DFT results

| Crystal | Space group | Functional | Result | observed |
|---|---|---|---|---|
| MgO3Rb4 | #2 | r2SCAN+rVV10 | V/N 21.9 Å³ per atom | - |
| BrMgNa2Sb | #164 | HSE06 with spin-orbit coupling | theoretical band gap E_g 1.35 eV | - |
| Ni5O12Ta3 | #161 | r2SCAN | V/N 10.7 Å³ per atom | - |
| CoGeSe | #14 | r2SCAN+rVV10 | V/N 15.6 Å³ per atom | - |
| CSi | #164 | r2SCAN | V/N 10.4 Å³ per atom | CSi (R3m): volume 10.33 Å³/atom (diffraction) |
| CuF2ISSr2 | #129 | r2SCAN | V/N 21.4 Å³ per atom | - |
| (12-1) ordered Rb2Li2CuGaSe2.5S1.5 surface | #5 | r2SCAN | surface energy per unit area 0.40 J/m2 | - |
| In2MgRh | #225 | r2SCAN+rVV10 | calculated density 8.24 g/cc; E_hull (compound itself excluded from the hull) 147 meV atom⁻¹; crystal binding energy relative to isolated atoms 3.49 eV atom⁻¹; density of states at the Fermi level 0.33 per eV per atom | - |